DFT results

With SevenNet-l3i5+D3(BJ) (machine-learned potential), we obtain for GaCl3 in P-1, No. 2 (at 8 GPa) a volume of 19.7 Å³ per atom. Experiment gives GaCl3 (C2/m) at ambient pressure a volume of 29.31 Å³/atom (diffraction).
With PBEsol, we obtain for Cs2Cd2SbBi in P4mm, No. 99 a volume of 36.4 Å³ per atom.
Calculations on Pt7Al in Fm-3m, No. 225 (at 6 GPa) with GFN1-xTB (tight binding) yield a volume of 15.8 Å³ per atom.
Calculations on InGeTe3 in P2_1/m, No. 11 with PET-OMat-S (machine-learned potential) yield a volume of 32.4 Å³ per atom.
Calculations on Mg2Ni3Si in R-3m, No. 166 (-1% uniaxial strain along [0001]) with TM yield a volume of 12.7 Å³ per atom.
Calculations on H5PCl2 in Imm2, No. 44 with rev-vdW-DF2 yield a volume of 18.3 Å³ per atom.
Calculations on BaZnO2 in P3121 (-1.6% biaxial strain in the (10-10) plane) with PBEsol yield a volume of 16.3 Å³ per atom. When unstrained BaZnO2 (P3121) is measured, the volume is 17.00 Å³/atom (diffraction).
With r2SCAN, we obtain for Zr2MnPt9 in P4/mmm, No. 123 a volume of 15.9 Å³ per atom.
Calculations on HfTiAsB in P6_3mc, No. 186 with PET-MAD-S 1.6 (machine-learned potential) yield a volume of 15.5 Å³ per atom.
Calculations on ordered Cd0.25Zn0.75S0.75Se0.25 in Cm, No. 8 with PET-OMAD-S+D3(BJ) (machine-learned potential) yield a volume of 20.7 Å³ per atom.
With r2SCAN, we obtain for Ni6GaAl5 in Cmmm, No. 65 a volume of 11.8 Å³ per atom.
Calculations on PdIn in Pm-3m (-1.5% biaxial strain in the (111) plane) with r2SCAN yield a volume of 17.2 Å³ per atom.
Calculations on CH3N3O2Se in P-1 (-0.8% biaxial strain in the (010) plane) with r2SCAN+D3(BJ) yield a volume of 11.5 Å³ per atom.
With r2SCAN, we obtain for Ir2Si3 in P-4c2, No. 116 a volume of 14.4 Å³ per atom.
With r2SCAN, we obtain for CuCNO in P63mc a volume of 12.2 Å³ per atom.
Calculations on Ca3Ag2Ga in P4/mmm, No. 123 (-1% biaxial strain in the (100) plane) with HISS yield a volume of 25.7 Å³ per atom.
With r2SCAN, we obtain for Ti6Ga2C in Fm-3m, No. 225 a volume of 15.2 Å³ per atom.
Calculations on In4Ga2AlAs7 in C2, No. 5 (-0.8% biaxial strain in the (001) plane) with r2SCAN yield a volume of 25.6 Å³ per atom.
Calculations on ordered Hf0.8Zr0.2Ni in P4/mmm, No. 123 with PET-OMat-S (machine-learned potential) yield a volume of 16.1 Å³ per atom.
Calculations on Sc3AsOS2 in C2/m, No. 12 with MACE-MPA-0 (machine-learned potential) yield a volume of 19.4 Å³ per atom.
With PET-OMat-S (machine-learned potential), we obtain for CoZrNi2Si4 in Pmm2, No. 25 (remark: doubtful: it relaxed to a cell whose proportions differ from the given one's by over 8%) a volume of 13.1 Å³ per atom.
With HSE06, we obtain for Ti2IrCo in R-3m, No. 166 a volume of 14.3 Å³ per atom.
With PET-OMAD-S+D3(BJ) (machine-learned potential), we obtain for CO2 in Pbcn, No. 60 a volume of 15.0 Å³ per atom. Measurements on CO2 (Pa-3) find a volume of 14.82 Å³/atom (150 K, diffraction).
Calculations on ordered Zr2ZnIn0.25Ga0.75 in Immm, No. 71 with r2SCAN yield a volume of 18.9 Å³ per atom.
With rigid-ion Morse (force field), we obtain for Mg2SiO4 in P-3m1, No. 164 a volume of 10.8 Å³ per atom. Measurements on Mg2SiO4 (Pnma) find a volume of 10.34 Å³/atom (diffraction).
With r2SCAN, we obtain for V4Re in I4/m, No. 87 a volume of 13.5 Å³ per atom.
With PET-OMat-S (machine-learned potential), we obtain for W2Ta3Ni in P4/mmm, No. 123 a volume of 16.3 Å³ per atom.
With PBEsol, we obtain for PtCo2PdNi4 in Pmmm (+1% uniaxial strain along [100]) a volume of 11.6 Å³ per atom.
With LDA, we obtain for CoNiW2P4 in P-3m1, No. 164 (at 4.5 GPa) a volume of 12.6 Å³ per atom.
With MS0, we obtain for PbAu2SiSe4 in I222, No. 23 a volume of 28.3 Å³ per atom.
With r2SCAN, we obtain for V4Au in Fmmm, No. 69 a volume of 14.2 Å³ per atom.
Calculations on ordered Hg0.5Cd0.5S0.5Te0.25Se0.25 in P4/mmm, No. 123 with r2SCAN+D3(BJ) yield a volume of 23.0 Å³ per atom.